First-principles data

According to PBEsol, Cs2ZrF6 (space group P-3m1) (remark: without LO-TO splitting) has an ω_max(Γ) of 562 cm^-1. At the rev-vdW-DF2 level, Ga1 Ir2 Ti1 (space group Fm-3m) (remark: without LO-TO splitting) shows an ω_max(Γ) of 228 cm^-1. At the PBEsol level, ordered Ba0.25Ca0.75Se (space group P4/mmm) (P = 8 GPa) (remark: without LO-TO splitting) shows an ω_max(Γ) of 276 cm^-1. According to MACE-MPA-0 (machine-learned potential), Ir1 Mo1 Nb2 Ru4 (space group P4/mmm) (remark: without LO-TO splitting) has an ω_max(Γ) of 195 cm^-1. At the optB86b-vdW level, hydrogen bromide phase III (P = 1.5 GPa) (remark: without LO-TO splitting) shows an ω_max(Γ) of 2087 cm^-1. According to PBEsol, Hg2 Mg1 Se4 Zn1 (space group R3m) (uniaxial ε_[0001] = +2.4%, ε⊥ = 0) (remark: without LO-TO splitting) has an ω_max(Γ) of 277 cm^-1. At the MACE-MPA-0 (machine-learned potential) level, CrAu5 (space group P2/m) (remark: not the ground state; without LO-TO splitting) shows an ω_max(Γ) of 167 cm^-1. According to Stillinger-Weber (force field), Hg3Zn3Se4Te2 (space group Cm) (at 2 GPa) (remark: without LO-TO splitting) has an ω_max(Γ) of 309 cm^-1. At the LDA level, BaO4 (space group P2/m) (on the lattice of CaO4) (remark: without LO-TO splitting) shows an ω_max(Γ) of 1403 cm^-1. According to PET-OMat-S (machine-learned potential), Ca2 Ni1 Rh1 Zn1 (space group Imm2) (P = 3 GPa) (remark: without LO-TO splitting) has an ω_max(Γ) of 227 cm^-1. At the PBEsol level, Cu1 In3 Sb2 Te2 (space group P-4m2) (under uniaxial strain of -1% in the [100] direction) (remark: without LO-TO splitting) shows an ω_max(Γ) of 183 cm^-1. According to HSE06, As2 Ba1 Li4 (space group R-3m) (remark: without LO-TO splitting) has an ω_max(Γ) of 404 cm^-1. At the PBEsol+SOC level, cubic CsHgCl3 (remark: without LO-TO splitting) shows an ω_max(Γ) of 219 cm^-1. At the GFN1-xTB (tight binding) level, Nb1 Se4 Ti1 (space group P2/m) (+1% equibiaxial strain in (001)) (remark: doubtful: it relaxed to a cell whose proportions differ from the given one's by over 8%; without LO-TO splitting) shows an ω_max(Γ) of 283 cm^-1. According to PBEsol, N2 O1 Sr3 Zn1 (space group P4/mmm) (remark: without LO-TO splitting) has an ω_max(Γ) of 673 cm^-1. According to PBEsol, Nb2 Os1 (space group P-3m1) (remark: without LO-TO splitting) has an ω_max(Γ) of 253 cm^-1. According to PET-OMat-S (machine-learned potential), In1 Pd5 (space group R32) (remark: without LO-TO splitting) has an ω_max(Γ) of 189 cm^-1. At the SevenNet-0 (machine-learned potential) level, copper selenophosphate (Cu3PSe4) (space group I-42m) (remark: without LO-TO splitting) shows an ω_max(Γ) of 269 cm^-1. At the PBEsol level, Al3 In1 P2 Sb2 (space group Cm) ((001) biaxial strain, ε∥ = +2%, ε⊥ = 0) (remark: without LO-TO splitting) shows an ω_max(Γ) of 399 cm^-1. At the PET-MAD-S 1.6 (machine-learned potential) level, Ca3 O1 Si1 (space group Imma) (remark: without LO-TO splitting) shows an ω_max(Γ) of 397 cm^-1. According to PET-OMAD-S (machine-learned potential), SrO (space group P63/mmc) (started as P63/mmc) (remark: without LO-TO splitting) has an ω_max(Γ) of 315 cm^-1. Measurements on SrO (Fm-3m) find a highest zone-centre phonon of 224 cm⁻¹. At the HSE06 level, Al1 Pt3 (space group Pm-3m) (-1.2% equibiaxial strain in (001)) (remark: without LO-TO splitting) shows an ω_max(Γ) of 227 cm^-1. At the PBEsol level, CsYHgBr6 (space group P312) (at 2 GPa) (remark: without LO-TO splitting) shows an ω_max(Γ) of 210 cm^-1. At the r2SCAN level, As2 Li3 Sc1 (space group P-3m1) (keeping the Li3GdAs2 lattice) (remark: without LO-TO splitting) shows an ω_max(Γ) of 426 cm^-1. At the r2SCAN level, Co1 Sn1 (space group P21/m) (keeping the AuSn lattice) (remark: without LO-TO splitting) shows an ω_max(Γ) of 251 cm^-1. According to PBEsol, C1 Mg1 Sc1 Sn1 Ti1 (space group Pmmm) (under uniaxial strain of +2.25% in the [010] direction) (remark: without LO-TO splitting) has an ω_max(Γ) of 573 cm^-1. According to PBEsol, Be1 Cd1 S4 Zn2 (space group P-42m) (keeping the BeZn2CdSe4 lattice) (remark: without LO-TO splitting) has an ω_max(Γ) of 372 cm^-1. According to SOGGA, As1 Ga2 In2 P3 (space group R3m) (remark: without LO-TO splitting) has an ω_max(Γ) of 465 cm^-1. At the r2SCAN level, Fr2PIBr4 (space group I4mm) (remark: without LO-TO splitting) shows an ω_max(Γ) of 329 cm^-1. According to r2SCAN, Ge1 Ru1 Zr2 (space group P21/m) (keeping the Zr2CoGe lattice) (remark: without LO-TO splitting) has an ω_max(Γ) of 258 cm^-1. At the SevenNet-l3i5+D3(BJ) (machine-learned potential) level, Bi1 Li1 Sr1 (space group P63/mmc) (remark: without LO-TO splitting) shows an ω_max(Γ) of 324 cm^-1. According to PBEsol, zinc-blende beryllium sulfide (-1% equibiaxial strain in (110)) (remark: without LO-TO splitting) has an ω_max(Γ) of 596 cm^-1.